| crystal | space group | case | method | remark | result | experiment |
|---|---|---|---|---|---|---|
| HfO₆Ti₂ | Pnma, #62 | - | HSE06 hybrid DFT | - | V/N 10.4 Å³ per atom | - |
| InMgSi₂Te₆ | R3, #146 | - | r²SCAN+rVV10 | - | incompressibility 25 GPa | - |
| Al₂N₄SbTi₈ | Pmm2, #25 | - | r2SCAN meta-GGA | - | magnetic moment per atom 0.00 μB/atom | - |
| Zn3(BO3)2 | R3c | - | the Bethe-Salpeter equation (on r²SCAN's bands) | - | Eb^BSE (lowest singlet exciton) 0.479 eV; energy of the first non-dark singlet exciton relative to the lowest singlet 479 meV | - |
| AlHg₂NaTe₄ | I4̄2m, #121 | - | r²SCAN+rVV10 | - | calculated Eg (direct) 0.69 eV | - |
| CsS₆Ta₂W(0001) surface | P6₃/mcm, #193 | - | r2SCAN meta-GGA | - | E_surf 0.25 J/m2 | - |
| La₃O₇Sb | Cmcm, #63 | hydrogen interstitial defect (Hᵢ) | derived from HSE06, and from the study of a defect (r²SCAN, against HSE06's band edges) | - | defect formation energy of hydrogen in the +1 charge state at the hydrogen donor transition level 1.78 eV | - |
| calcium metaborate | I422, #97 | - | r2SCAN meta-GGA | - | formation energy per atom -2.59 eV per atom | CaB2O4 (orthorhombic, Pbcn): formation enthalpy -2031 kJ/mol |
| Bi₂Cr₁₂CsNb₁₆Si₆V₉ | P6̄m2, #187 | - | r2SCAN meta-GGA | - | formation energy per atom -0.20 eV per atom | - |
| Mo₂Te₆W | Cmcm, #63 | - | r²SCAN+rVV10 | - | density ρ 8.20 g/cm³; energy relative to competing phases 9 meV/atom; cohesive energy of the solid 4.17 eV per atom | - |
| HgO₄Si₂(001) surface | Imma, #74 | - | r2SCAN meta-GGA | may be polar | E_surf 1.50 J/m2 | - |
| perovskite CaO₃Rh | - | - | r2SCAN meta-GGA | - | formation energy per atom -1.88 eV per atom | - |
| MoSi₂TiZr₂(001) surface | P4̄m2, #115 | - | r2SCAN meta-GGA | - | E_surf 2.20 J/m2 | - |
| ordered In₀.₅Ga₀.₅N | I4̄2d, #122 | - | G0W0 with spin-orbit coupling | - | calculated bandgap 1.49 eV | In0.5Ga0.5N (alloy, wurtzite, P63mc): band gap 1.75 eV (film, 295 K, optical absorption) |
| ordered NiGa₀.₅Al₀.₅ | P6̄m2, #187 | - | r2SCAN meta-GGA | - | V/N 13.8 Å³ per atom | - |
| Cs₁₂F₁₆HfSiTe₂ | R3̄m, #166 | - | r²SCAN+rVV10 | - | V/N 25.4 Å³ per atom | - |